First-principles data

compound & space group & system & theory & remark & theoretical electronic band gap [eV] & lab value \\
\hline
trigonal ordered In0.5Ga0.5N & P3m1 & at p = 6 GPa & PBE & - & 0.4 & In0.5Ga0.5N (alloy, wurtzite, P63mc): band gap = 1.75 eV (film, 295 K, optical absorption) \\
orthorhombic Pd12SbSn3 & Pmm2 & - & r2SCAN & - & 0.0 & - \\
ZrSn3S8 & R-3m & +1.6% uniaxial strain along [0001], other dimensions held & HSE03 & - & 1.3 & - \\
hexagonal TeZn & P6422 & - & PBE+D3(BJ) & - & 0.5 & TeZn (cubic, F-43m): band gap = 2.2 eV (298 K) \\
NaScSi2O6 & C2/c & - & HSEsol & - & 7.0 & - \\
monoclinic Mo5N6Ta & Cm & - & PBE & - & 0.0 & - \\
tetragonal CdIn2 & I4/mmm & with the lattice vectors of Hg2Cd & PBE+D4 & - & 0.0 & - \\
trigonal Cd4Mn2S3Se3 & P3m1 & - & PBE & - & 0.2 & - \\
HfTaAlC & P-3m1 & P-3m1 order with 17% unlike pairs & TPSS & - & 0.0 & - \\
LaYO3 & P3m1 & +1.2% biaxial strain in the (0001) plane & HSE06@PBE & - & 5.8 & - \\
rhombohedral PbS2Sn & R-3m & +0.5% (11-20) biaxial strain & PBEsol & - & 0.0 & unstrained PbS2Sn (Pnma): optical gap = 1.05 eV \\
cubic BaO3Ti & Pm-3m & under uniaxial strain of -1.5% in the [111] direction & GW (G0W0 from PBE) & - & 3.1 & unstrained BaO3Ti (Pm-3m): band gap = 3.41 eV (thermal gap from high-temperature equilibrium conductivity (above 600 C), conductivity minimum vs PO2) \\
rhombohedral C8Ta5Zr3 & R-3m & - & PBEsol & - & 0.0 & - \\
monoclinic PdPtSi4Ti2 & Pm & at p = 10 GPa & revTPSS & - & 0.0 & - \\
Hf3Zr2C2N3 & Cm & -1.5% biaxial strain in the (100) plane & PBE & - & 0.0 & - \\
GaAl2P3 & P3m1 & on the lattice of InAl2P3 & LDA & - & 1.5 & - \\
orthorhombic AlAsGaP & Pmm2 & at p = 1.5 GPa & GW (G0W0 from PBE) & doubtful: the result may have an error that comes from the set-up or the analysis & 1.8 & - \\
CdZnS2 & P3m1 & -1.2% uniaxial strain along [0001] & HSE06@PBE & - & 2.5 & - \\
β-quartz O2Si & - & -2% (0001) biaxial strain & HSE06@PBE & - & 7.4 & unstrained O2Si (phase not stated): band gap = 9.0 eV (indirect) \\
orthorhombic ordered W0.25Mo0.75S2 & Imm2 & +1% equibiaxial strain in (010), other strain components zero & GFN1-xTB (tight binding) & doubtful: it relaxed to a cell whose proportions differ from the given one's by over 8% & 0.9 & - \\
cubic O3SrTi & Pm-3m & - & GW (G0W0 from LDA) & - & 3.4 & band gap = 3.25 eV (cubic perovskite) \\
monoclinic Cd3PbSe4 & Cm & +2.4% (100) biaxial strain & TPSS & - & 1.1 & - \\
θ-CuGa2 & P4/mmm & -2.25% equibiaxial strain in (001), other strain components zero & PW91 & - & 0.0 & - \\
rhombohedral ordered Ge1.5Si1.5N4 & R3 & - & PBE0@PBE & - & 5.1 & - \\
monoclinic CNa2O3 & C2/m & +3.6% (100) biaxial strain & HSE06@PBE & - & 5.4 & - \\
hexagonal CrN & P-6m2 & +1.12% [1-100]/[11-20] shear strain & LAK & - & 0.0 & - \\
tetragonal Ge2HfO8Zr & I-4 & - & PBEsol & - & 4.0 & - \\
hexagonal AlBNP & P-6m2 & under uniaxial strain of +1% in the [11-20] direction & RPBE+D3 & - & 0.3 & - \\
Ti2PtNiSi4 & Pm & +0.5% biaxial strain in the (010) plane & WC & - & 0.0 & - \\
PdS5Ta2 & - & 2D form, with the lattice vectors of PdTa2Se5 & r2SCAN & - & 0.6 & - \\
trigonal ordered Si0.5Ge0.5 & P3m1 & under uniaxial strain of +0.5% in the [1-100] direction & HSE06@PBE & - & 0.9 & Si0.5Ge0.5 (alloy, amorphous): optical gap = 1.43 eV (film, hydrogenated a-Si,Ge:H, about 50 at.% Ge, magnetron sputtered, Tauc plot) \\
orthorhombic O8PbSi3 & Cmmm & - & LAK & - & 2.3 & - \\